First-principles data

Compound, Symmetry, System, Functional, Remark, Result, experiment
AlN2Sc(11-20) surface, "R3m, #160", thickness t = 11.5 Å, PBE, -, γ_surf 1.3 J/m^2, -
Rh, -, "slab model of the (110) surface, ~13 Å thick, outermost Rh replaced by Ni", PBE, -, density of electronic states g(E) within roughly 0.2 eV on either side of the Fermi level 1.560 states/eV per atom; largest single-site spin moment (m_max) 0.000 Bohr magnetons, -
B11 AgZr(110) surface, "P4/nmm, #129", thickness t = 9.7 Å, LDA, doubtful: it includes the strain energy of another functional's geometry, γ_surf 1.7 J/m^2, -
zinc-blende ZnS, F-43m, -, PBE+D3(BJ), -, volume 19 Å³ per atom, volume = 19.78 Å³/atom (diffraction)
LuYO3, P3m1, "(11-20) surface, 7.2 Å film", PBEsol, -, ionisation energy 4.5 eV, -
AlIn3N4, "P3m1, #156", "neutral In monovacancy (site 3 of 3), cell size N_atoms = 32", r2SCANh, -, calculated widest gap in the density of states around EF 0.975 eV; calculated ε(lowest unoccupied) − ε(highest occupied) 0.975 eV; cell spin magnetic moment 3 Bohr magnetons; largest single-site spin moment (m_max) 0.680 Bohr magnetons, -
PbSn4Se5, I4/mmm, -, MACE-MPA-0 (machine-learned potential), without LO-TO splitting, highest-frequency Γ mode without LO–TO splitting 153 1/cm, -
LiPZn, "F-43m, #216", "neutral P monovacancy, cell size N_atoms = 24", PBEsol, -, average outward displacement of the defect's nearest neighbors -0.092 Å; largest displacement of a host atom 0.364 Å, -
quartz (O2Si), "P3_221, #154", -, HSE06@PBE, -, calculated min. direct gap 8.091 eV, "O2Si (P42/mnm): optical gap = 8.75 eV (single crystal, 290 K, optical absorption threshold)"
rock-salt HLi, -, -, PBE, -, volume 8 Å³ per atom, volume = 8.16 Å³/atom (diffraction)
Ba2Ca2O8RuTi, "Amm2, #38", -, PBEsol, -, density of electronic states g(E) within roughly 0.4 eV on either side of the Fermi level 0.250 states/eV per atom; degree of spin polarisation around EF -75.78 %; largest single-site spin moment (m_max) 1.346 Bohr magnetons, -
InGa3S4, P3m1, -, PBE+D3(BJ), -, calculated widest gap in the density of states around EF 1.230 eV; calculated ε(lowest unoccupied) − ε(highest occupied) 1.230 eV, -
C3Hf4N, "R-3m, #166", "P-for-C substitution (site 2 of 2), substituted fraction x = 1/12", PBE, doubtful: it includes the strain energy of another functional's geometry, substitutional energy 1.2 eV, -
Ba2Sr4PbSnO2, P-4m2, -, LDA, -, alloy formation enthalpy from the P4/mmm parent compounds Sr6PbSnO2 and Ba6PbSnO2 25.20 meV/atom, -
Ge2N4Si, "P2_1/m, #11", -, PBE, -, alloy formation enthalpy from the P63/m parent compounds Ge3N4 and Si3N4 9.066 meV/atom, -
Pd2Si2Th(100) surface, "I4/mmm, #139", thickness t = 4.2 Å, PBEsol, -, density of electronic states g(E) within roughly 0.2 eV on either side of the Fermi level 0.624 states/eV per atom, -